Simulation summary

PBE run on C2 Si1 Zr1 (P6_3mc, #186) finished: hole mass (harmonic mean over directions) = 0.232 m_e
MEAM (force field) run on Li2 Mg1 (Fd-3m, #227) finished: volume = 21 Å³ per atom
GW (G0W0@PBEsol) run on cubic BZO (Pm-3m, #221), (001) plane strained biaxially by -1.5% finished: calculated band gap = 4.8 eV [expt.: unstrained BaZrO3 (cubic perovskite, Pm-3m): band gap = 5.33 eV]
PBEsol+D3(BJ) run on Ca1 H2 O2, 2D form finished: mean electron effective mass = 0.63 electron masses
GFN1-xTB (tight binding) run on Nb2SSe3 (P-6m2) finished: lowest optical phonon at the zone centre (negative if imaginary) = -39.94 cm⁻¹
PBEsol run on Co2 Ge6 Ir1 Mn3 (Cmmm, #65) finished: lattice constant a = 5.019 Å, lattice constant b = 8.836 Å, lattice constant c = 7.872 Å, density = 8.664 g/cm³, mean distance to the nearest neighbour = 2.449 Å
r2SCAN run on R8 elemental silicon (R-3, #148) (remark: without LO-TO splitting) finished: highest zone-center phonon frequency = 479 cm⁻¹ [expt.: Si (diamond cubic, Fd-3m): highest zone-centre phonon = 520 cm⁻¹ (single crystal, micro-Raman)]
r2SCAN run on C3 Si1 (P-4m2, #115) finished: volume = 8 Å³ per atom
GFN1-xTB (tight binding) run on Ga8P7As (F-43m), +2.25% biaxial strain in the (111) plane finished: volume = 23 Å³ per atom
revPBE run on gamma-tin(IV) nitride finished: volume = 14 Å³ per atom
PBE+D3(BJ) run on trigonal Se (P3221), -0.8% biaxial strain in the (0001) plane finished: volume = 24 Å³ per atom [expt.: unstrained Se (P3121): volume = 27.26 Å³/atom (diffraction)]
PBE run on O6 Sn1 Ti1 Zn2 (R3, #146) (remark: doubtful) finished: hole mass (harmonic mean over directions) = 1.298 m_e
PBE+D3(BJ) run on Bi2 Cl8 Hg3 S2 (C2/m, #12) finished: calculated band gap = 3.0 eV [expt.: band gap = 3.26 eV (optical measurement)]
PBE run on InGa3Sb4 (Pmm2), +1.8% shear strain between [001] and [100] finished: energy relative to the unstrained cell = 0.942 meV/atom, shear stress = 0.555 GPa
PBEsol run on Cd3 S5 Se1 Zn3 (Pmm2, #25), at 4 GPa finished: lattice constant a = 3.632 Å, lattice constant b = 5.233 Å, lattice constant c = 11.04 Å, density = 6.117 g/cm³, mean distance to the nearest neighbour = 2.520 Å, shortest distance from Se to its first shell of neighbours = 2.616 Å
PBEsol run on HfSnO4 (Cmmm), -0.75% biaxial strain in the (001) plane finished: volume = 12 Å³ per atom
HSE06 run on LaLuIn2O6 (R32), on the lattice of LaBiIn2O6 finished: calculated smallest direct gap = 4.024 eV
PET-OMat-S (machine-learned potential) run on Mg2 Na1 Zn2 (I4/mmm, #139) (remark: doubtful: it relaxed to a cell whose proportions differ from the given one's by over 8%) finished: formation energy = 0.1 eV per atom
RPBE run on Mg5 O6 Zn1 (P2/m, #10) (remark: doubtful: it includes the strain energy of another functional's geometry) finished: formation energy = -2.4 eV per atom
LDA run on CuCl (P4/nmm) (remark: without LO-TO splitting) finished: highest zone-center phonon frequency = 267 cm⁻¹ [expt.: CuCl (F-43m): highest zone-centre phonon = 166 cm⁻¹ (4.2 K, inelastic neutron scattering)]
PBEsol run on rock-salt rubidium chloride, at 0.5 GPa finished: calculated band gap = 4.9 eV [expt.: RbCl (NaCl structure, Fm-3m) at ambient pressure: band gap = 8.5 eV]
LDA run on ordered Sn0.5Ge0.5O2 (Cmmm, #65), (001) plane strained biaxially by -2% finished: lowest optical phonon at the zone centre (negative if imaginary) = 115.2 cm⁻¹
PBEsol run on Ge1 In2 O7 Si1 (Cm, #8) (remark: doubtful) finished: hole mass (harmonic mean over directions) = 2.352 m_e
r2SCAN run on RuGe2 (Cmce), +1% biaxial strain in the (001) plane finished: volume = 16 Å³ per atom
PBE+U run on Ag1 Bi1 Mn2 O4 (P4/nmm, #129) finished: volume = 17 Å³ per atom
HSE06@PBE run on Zn6MoWN8 (Pm), +1% biaxial strain in the (010) plane finished: calculated band gap = 3.7 eV
PBE run on wurtzite magnesia (P6_3mc, #186), (0001) plane strained biaxially by +2.25% finished: strain normal to the (0001) plane = -5.001 %
MACE-MPA-0 (machine-learned potential) run on lithium nitrate (R-3c, #167) finished: formation energy = -1.1 eV per atom [expt.: formation enthalpy = -482.3 kJ/mol (trigonal, 298 K)]
PBEsol run on InGaSb2 (P3m1) finished: bulk modulus = 46 GPa
PBEsol run on Rb2TaNbO6 (Pm) (remark: doubtful) finished: hole mass (harmonic mean over directions) = 1.642 m_e
PBEsol run on ordered Sn0.5Ge0.25Si0.25 (I2_12_12_1, #24) finished: lattice constant a = 6.037 Å, lattice constant b = 6.042 Å, lattice constant c = 12.05 Å, density = 5.111 g/cm³, mean distance to the nearest neighbour = 2.535 Å
PET-OMat-S (machine-learned potential) run on Co1 Cu1 Ni2 (P-6m2, #187) finished: lowest optical phonon at the zone centre (negative if imaginary) = 91.32 cm⁻¹